DFT results

BiFePd6 in Fm-3m, No. 225 / r2SCAN / log moment slope with log volume: 0.15 / hydrostatic bulk modulus: 162 GPa
Sr3Zn4Ga4 in Immm / r2SCAN / states at the Fermi level: 0.45 per eV per atom
Sr3Ni2Si3 in Cmcm / r2SCAN / theoretical band gap: 0.00 eV
C13H12F3N5 in P-1, No. 2 / r²SCAN+rVV10 / electron mass (at 21° from b): 3.4 m_e / electron mass (at 17° from [11−1]): 5.1 m_e / electron mass (at 16° from [101]): 22 m_e
Ca3Mn(SO4)2(OH)6·3H2O in P6_3/mmc, No. 194 / r²SCAN+U / electron mass (along c): 48 m_e
Hf4C2BiSe in P-6m2 / r2SCAN / theoretical band gap with spin-orbit coupling: 0.00 eV
La2LiO8RuSr2 in Imm2, No. 44 / r2SCAN / energy above hull: 23 meV/atom / cohesive energy: 5.79 eV/atom / density: 6.05 g/cm³
C12H8CdN2O4S in P-42_1m, No. 113 / r²SCAN+rVV10 shifted to the HSE06 gap / refractive index at long wavelengths: 1.75 / electronic permittivity: 3.06 / refractive index at 589 nm: 1.81 / birefringence at long wavelengths: 0.402 / birefringence at 589 nm: 0.485 / Abbe number: 16
Y2GaSbO7 in Imma / r²SCAN shifted to the HSE06 gap / refractive index at 589 nm (along a): 1.99 / refractive index at 589 nm (along b): 1.96 / refractive index at 589 nm (along c): 1.98
antiperovskite Ba3SnO in Pm-3m / r²SCAN+rVV10 / elastic constant (C11): 80.4 GPa / elastic constant (C12): 23.6 GPa / elastic constant (C44): 29.6 GPa
C10H6CuN4NiS4 in P4_2/mmc, No. 131 / r²SCAN+rVV10 / volume: 14.2 Å³ per atom; vs expt.: volume 14.45 Å³/atom (298 K, diffraction)
Ni3Rh4V2 in C2/m, No. 12 / r2SCAN / volume: 12.5 Å³ per atom
MoRu2V8 in C2/m, No. 12 / r2SCAN / states at the Fermi level: 0.59 per eV per atom
Rb3Sr2NpTe6 in C2/m / r²SCAN+rVV10 shifted to the HSE06 gap / refractive index at long wavelengths: 2.77 / electronic permittivity: 7.69 / refractive index at 589 nm: 2.25 / birefringence at long wavelengths: 0.321 / birefringence at 589 nm: 0.884 / onset of direct absorption at 1 per μm: 0.85 eV
AuSc in Pnma, No. 62 / r2SCAN / volume: 20.1 Å³ per atom; vs expt.: AuSc (Pm-3m): volume 19.14 Å³/atom (diffraction)
Sr2Ni4SnGe3 in P-4m2 / r2SCAN / plasma frequency: 4.36 eV / rms Fermi velocity: 4.91 ×10⁵ m/s / resistivity times mean free path: 13.1 ×10⁻¹⁶ Ω m² / lowest plasma frequency: 2.95 eV / highest plasma frequency: 4.91 eV / resistivity times mean free path along best axis: 10.1 ×10⁻¹⁶ Ω m²